First-principles data

Within GGA-PBEsol, Cd2ZnS3 in P3m1 is found to have a V/N of 22.8 A^3/atom. Within HSE12+SOC, CdZn3Se4 in P-4m2 is found to have a minimum optical phonon frequency ω_min at the Γ point (imaginary modes negative) of 48.05 cm-1. Within WC, beta-MoGe2 (+0.8% uniaxial strain along [001]) is found to have a computed energy band gap of 0.00 eV. Measurements on unstrained MoGe2 (phase not stated) find a band gap of 0 eV (metallic, no gap). MnP-type WP was studied in SCAN, where its computed energy band gap equals 0.00 eV. Experimentally, WP (Pnma) has a band gap of 0 eV (B31, a metal, no gap). Within HSE06+BSE, rock-salt BaO in Fm-3m (+1.2% biaxial strain in the (001) plane) is found to have a refractive index at 589 nm including excitonic effects of 2.165. In experiments on unstrained BaO (Fm-3m), the refractive index is 1.98 (at 589.3 nm, 293 K). tetragonal PbTiO3 (+1.5% uniaxial strain along [110]) was studied in r²SCAN (remark: doubtful: two programs disagree under PBEsol), where its c equals 4.219 Å and its average transverse strain equals -1.329 %. Experiment gives unstrained PbTiO3 (tetragonal perovskite, P4mm) a = 3.902, c = 4.143 Å. Within r²SCAN, ferroelectric orthorhombic HfO2 (at 10 GPa) (remark: without LO-TO splitting) is found to have a highest phonon wavenumber at q = 0 (without LO–TO splitting) of 784 cm-1. When HfO2 (P21/c) at ambient pressure is measured, the highest zone-centre phonon is 773 cm⁻¹ (Raman scattering). Within TM, RuAl5 in I4/mcm (on the lattice of CoAl5) is found to have an average DOS within approximately ±0.4 eV of the Fermi level of 0.414 states/eV per atom.